tetragonal Ti2Mo2Pt in I4/mmm by DFT-PBEsol => bulk modulus B 220 GPa
cubic Sc2IrCo in Fm-3m by v2-sregTM => magnetic moment 0.11 μ_B/atom
ScZr3Sn2 in P-4m2 by MS0 => ΔEf -0.53 eV/atom
trigonal CdTe (cadmium telluride) in P3m1 by DFT-HSE06 => calculated band-gap energy 1.63 eV [experiment: CdTe (cubic, F-43m): band gap = 1.45 eV]
rhombohedral ordered AlAs0.2Sb0.8 in R3m, -2.4% biaxial strain parallel to (0001), zero out-of-plane strain by DFT-PBEsol => E(ε) − E(0) 14.75 meV atom⁻¹, mean in-plane stress σ∥ (positive = tensile) -3.648 GPa
tetragonal Cs4TlCl5 in I4 by r2SCAN+SOC (remark: doubtful) => average electron effective mass 1.43 mₑ
Ni in Pm-3n by PET-OMat-S (machine-learned potential) => average volume per atom 11.0 Å^3/atom [experiment: Ni (Fm-3m): volume = 10.94 Å³/atom (293 K, diffraction)]
orthorhombic YC2 (yttrium dicarbide) in Cmmm by MACE-MPA-0 (machine-learned potential) (remark: doubtful: the cells may differ in a second way, such as a distortion that only some of them made, so their differences needn't come from the stated change) => maximum phonon frequency at Γ (simulation cell) 860.4 cm^-1
tetragonal ordered Cd0.75Hg0.25Pt in I4/mmm by PET-OMAD-S (machine-learned potential) => average volume per atom 16.8 Å^3/atom
tetragonal Ba2V2Se2OF2 in I4/mmm by PBEsol+DMFT (remark: not the ground state) => max. long-lived d moment (PM state) 2.908 Bohr magnetons, largest instantaneous d-shell magnetic moment 3.010 Bohr magnetons
orthorhombic V2MoO8 in Cmm2, uniaxial strain ∥ [001]: +2% by DFT-PBEsol => lowest Γ-point phonon frequency excluding acoustic modes (imaginary reported as negative) -114.5 cm^-1
orthorhombic Zr2PtIrSi2 in Pmn21 by DFT-PBEsol => bulk modulus B 210 GPa
monoclinic ordered Mg0.5Hg0.5Te in Cm by DFT-HSE06 => ΔEf -0.65 eV/atom
orthorhombic Mo2PtNi in Pmmm by DFT (LDA) => average DOS within approximately ±0.2 eV of the Fermi level 0.796 states/eV per atom, Fermi velocity averaged over the Fermi surface 3.726 10⁵ m/s, G_Hill 122.2 GPa, VRH Young's modulus 322.1 GPa, Voigt-Reuss-Hill Poisson ratio ν_VRH 0.318, longitudinal wave speed cL in a polycrystal 5.793 km s⁻¹
orthorhombic ordered Cs0.25Li0.75Cl in Cmmm by MACE-MPA-0 (machine-learned potential) => average volume per atom 24.2 Å^3/atom
Pt2Mo-type VNi2 by PET-OMAD-S (machine-learned potential) => average volume per atom 11.0 Å^3/atom [experiment: volume = 11.57 Å³/atom (diffraction)]